Simulation summary

At the r²SCAN level, CuTe₂Y [P2/m] shows a volume of 28.1 Å^3/atom.
At the PET-OMat-S (machine-learned potential) level, C₂HfNb [R-3m] (+2% (11-20) biaxial strain) shows a volume of 12.3 Å^3/atom.
According to SCAN, InO₂Y [P6₃/mmc] has a volume of 16.6 Å^3/atom.
According to GGA-PBEsol, As₅GaIn₆P₂ [R3m] has a volume of 26.6 Å^3/atom.
At the r²SCAN level, lithium hydrogen selenide (LiHSe) [Cc] shows a volume of 18.2 Å^3/atom.
At the GGA-PBEsol level, AsB₄PSb₂ [R3m] (+1% [11-20] uniaxial strain) shows a volume of 15.2 Å^3/atom.
At the HSEsol level, silver tetrachlorogallate (AgGaCl₄) [I-4] shows a volume of 28.8 Å^3/atom.
According to GGA-PBEsol, MoFe3Si2 [P4/mmm] (+1.6% uniaxial strain along [001]) has a volume of 11.0 Å^3/atom.
According to HSE12s+SOC, Ag2ZnIn2Se4S [Cm] has a volume of 26.4 Å^3/atom.
According to GGA-PBEsol, ordered Hg₀.₂Zn₀.₈Te [R3m] (under 0.5 GPa) has a volume of 28.9 Å^3/atom.
At the GGA-PBEsol level, AgMg₂Ti₃ [P4/mmm] (remark: doubtful: it relaxed to a cell whose proportions differ from the given one's by over 8%) shows a volume of 17.8 Å^3/atom.
At the PET-OMAD-S (machine-learned potential) level, Ag2AlBSe4 [I-4] shows a volume of 21.3 Å^3/atom.
At the r2SCAN+rVV10 level, α-diplatinum silicide shows a volume of 15.4 Å^3/atom. Measurements on it find a volume of 15.49 Å³/atom (diffraction).
At the HSE06+D3 level, chlorine (Cl) [P2₁/c] (under 4.5 GPa) shows a volume of 22.7 Å^3/atom. Measurements on Cl (Cmce) at ambient pressure find a volume of 28.35 Å³/atom (100 K, diffraction).
According to GGA-PBEsol, TlSbF6 [C2/m] (-1% biaxial strain in the (001) plane) has a volume of 19.3 Å^3/atom.
At the GGA-PBEsol level, As₂LaNiPd [I-4m2] (+0.5% (110) biaxial strain) shows a volume of 18.0 Å^3/atom.
At the r²SCAN level, Rh₃SbZn₂ [P-3m1] (+2% [11-20] uniaxial strain) shows a volume of 14.6 Å^3/atom.
According to GGA-PBEsol, Cl₄CoCs₂F₂ [I4/mmm] (remark: doubtful) has a volume of 26.2 Å^3/atom.
According to MACE-MPA-0 (machine-learned potential), AuGeSc [F-43m] has a volume of 20.6 Å^3/atom. When AuGeSc (P63mc) is measured, the volume is 18.34 Å³/atom (diffraction).
According to WC, Ag₂BInS₄ [I-4] (+1% (001) biaxial strain) has a volume of 19.7 Å^3/atom.
At the PET-OMAD-S (machine-learned potential) level, ordered Au₅Sn₀.₅Ge₀.₅ [P-1] shows a volume of 17.5 Å^3/atom.
According to GGA-PBEsol, Au₅LaZn [I-4m2] has a volume of 19.0 Å^3/atom.
At the HSE06 level, SrRuZn [P-6m2] shows a volume of 22.6 Å^3/atom.
According to HSE06, LaMoO₆Ra₂ [Fm-3m] (-1% (001) biaxial strain) has a volume of 16.0 Å^3/atom.